{"formula": "ScB₂C₂", "sg": "Pbam", "xc": "DFT (r2SCAN)", "average volume per atom [Å³/atom]": 9.2}
{"formula": "cubic Na₃SbSe₄", "experiment": "volume = 26.38 Å³/atom (diffraction)", "xc": "DFT (r2SCAN)", "average volume per atom [Å³/atom]": 26.3}
{"formula": "SbS3F5", "sg": "C2", "xc": "r2SCAN+D4", "average volume per atom [Å³/atom]": 19.4}
{"formula": "Li₆MoN₄", "sg": "P4₂/nmc", "xc": "hybrid DFT (HSE06)", "average volume per atom [Å³/atom]": 9.7}
{"formula": "Cs₂SiSbP", "sg": "P1̄", "xc": "r2SCAN+rVV10", "average volume per atom [Å³/atom]": 36.2}
{"formula": "MoPt2-type VPt₂", "sg": "Immm", "experiment": "volume = 14.39 Å³/atom (diffraction)", "xc": "DFT (r2SCAN)", "average volume per atom [Å³/atom]": 14.6}
{"formula": "In₂NbS₂", "sg": "R3m", "xc": "DFT-LDA", "average volume per atom [Å³/atom]": 20.8}
{"formula": "W₂Os₂Al₁₁", "sg": "P1̄", "xc": "DFT (r2SCAN)", "average volume per atom [Å³/atom]": 15.1}
{"formula": "SrBe₃O₄", "sg": "R3", "experiment": "SrBe3O4 (P-62c): volume = 10.21 Å³/atom (diffraction)", "xc": "DFT (r2SCAN)", "average volume per atom [Å³/atom]": 10.3}
{"formula": "Pb₂BiF₄", "sg": "R3m", "xc": "r2SCAN+rVV10", "average volume per atom [Å³/atom]": 20.2}
{"formula": "HfTi2O3N2", "sg": "Cmcm", "xc": "DFT (r2SCAN)", "average volume per atom [Å³/atom]": 12.3}
{"formula": "RhAsO", "sg": "P2₁2₁2₁", "xc": "DFT (PBE)", "average volume per atom [Å³/atom]": 14.3}
{"formula": "KAlF₄", "sg": "Pnma", "experiment": "volume = 14.95 Å³/atom (293 K, diffraction)", "xc": "DFT (r2SCAN)", "average volume per atom [Å³/atom]": 14.8}
{"formula": "LiBaP", "sg": "P4/nmm", "xc": "r2SCAN+rVV10", "average volume per atom [Å³/atom]": 24.3}
{"formula": "Rb₂Nb₄O₅F₂", "sg": "I4/mmm", "xc": "DFT (PBEsol)", "average volume per atom [Å³/atom]": 14.8}
{"formula": "ordered Sr₀.₅Ca₀.₅Rh₂", "sg": "F4̄3m", "xc": "DFT (r2SCAN)", "average volume per atom [Å³/atom]": 18.3}
{"formula": "Cu₂BeSiSe₄", "sg": "I4̄2m", "xc": "DFT (r2SCAN)", "average volume per atom [Å³/atom]": 19.7}
{"formula": "BaPb₂Bi₂Sb₂", "sg": "R3̄m", "xc": "r2SCAN+rVV10", "average volume per atom [Å³/atom]": 36.1}
{"formula": "Ta2NbGaB4", "sg": "P3m1", "xc": "DFT (r2SCAN)", "average volume per atom [Å³/atom]": 11.2}
{"formula": "A15 V₃Rh", "experiment": "volume = 13.54 Å³/atom (diffraction)", "xc": "DFT (r2SCAN)", "average volume per atom [Å³/atom]": 13.4}
{"formula": "CuScAlO₄", "sg": "Cm", "xc": "DFT (r2SCAN)", "average volume per atom [Å³/atom]": 10.7}
{"formula": "CoCuSi₄", "sg": "R3̄m", "xc": "DFT (PBEsol)", "average volume per atom [Å³/atom]": 13.3}
{"formula": "LiCu₄Al", "sg": "F4̄3m", "xc": "DFT (PBEsol)", "average volume per atom [Å³/atom]": 12.9}
{"formula": "CsNbMoO₆", "sg": "Ima2", "xc": "hybrid DFT (HSE06)", "average volume per atom [Å³/atom]": 15.9}
{"formula": "PtTeI", "sg": "P4₂/mmc", "xc": "r2SCAN+rVV10", "average volume per atom [Å³/atom]": 29.4}
{"formula": "Ti₂AsPo₂", "sg": "R3̄m", "xc": "r2SCAN+rVV10", "average volume per atom [Å³/atom]": 24.4}
{"formula": "MgCuAs", "sg": "Pnma", "experiment": "MgCuAs (P4/nmm): volume = 16.31 Å³/atom (diffraction)", "xc": "HSE06+D3", "average volume per atom [Å³/atom]": 15.4}
{"formula": "Ti₅MoCuGe", "sg": "Pmm2", "xc": "DFT (r2SCAN)", "average volume per atom [Å³/atom]": 15.4}
{"formula": "NaGaGe", "sg": "P4/nmm", "case": "non-spin-polarized", "xc": "DFT (r2SCAN)", "average volume per atom [Å³/atom]": 21.5}
{"formula": "CaY2Se4", "sg": "I-42d", "xc": "DFT (r2SCAN)", "average volume per atom [Å³/atom]": 24.1}
{"formula": "Ba₄BeO₃Te₂", "sg": "P6₃/mmc", "xc": "DFT (r2SCAN)", "average volume per atom [Å³/atom]": 29.6}
{"formula": "BiO(HCO2)", "sg": "Cmme", "xc": "DFT (r2SCAN)", "average volume per atom [Å³/atom]": 13.0}